DFT results

NbW2TiS8 (P3m1) ((0001) in-plane biaxial strain of +1%) was studied in GFN1-xTB (tight binding), where its mean atomic volume equals 17 Å3/atom.
Within optB88-vdW, post-perovskite calcium iridate (pressurized to 16 GPa) (remark: doubtful) is found to have a mean atomic volume of 11 Å3/atom. Experiment gives CaIrO3 (Cmcm) at ambient pressure a volume of 11.34 Å³/atom (diffraction).
Ba2BiTaO6 (Pmm2) (+3% biaxial strain in the (001) plane) was studied in GGA-PBE, where its mean atomic volume equals 18 Å3/atom.
VZrN2 (P-3m1) ((0001) in-plane biaxial strain of -3%) was studied in GGA-PBEsol, where its mean atomic volume equals 10 Å3/atom.
Mo2CuNiAl8 (P4/mmm) was studied in EAM (force field), where its mean atomic volume equals 20 Å3/atom.
Within r²SCAN, Ru2VTa (P4/mmm) is found to have a mean atomic volume of 15 Å3/atom.
AlAgB4C4 (P2/m) was studied in GGA-PBE, where its mean atomic volume equals 10 Å3/atom.
Within GGA-PBE, Zr2GeSiO8 (I-4) is found to have a mean atomic volume of 10 Å3/atom.
Within MS2, wurtzite mercury telluride (pressurized to 0.5 GPa) is found to have a mean atomic volume of 34 Å3/atom. When HgTe (F-43m) at ambient pressure is measured, the volume is 33.70 Å³/atom (diffraction).
Within MACE-MPA-0 (machine-learned potential), CuCdPdEu (F-43m) is found to have a mean atomic volume of 21 Å3/atom.
Sr2CdWO6 (Pmmn) was studied in PET-OMat-S (machine-learned potential), where its mean atomic volume equals 15 Å3/atom.
ZnMgO2 (R-3m) (+1% uniaxial strain parallel to [1-100]) was studied in rigid-ion Morse (force field), where its mean atomic volume equals 9 Å3/atom.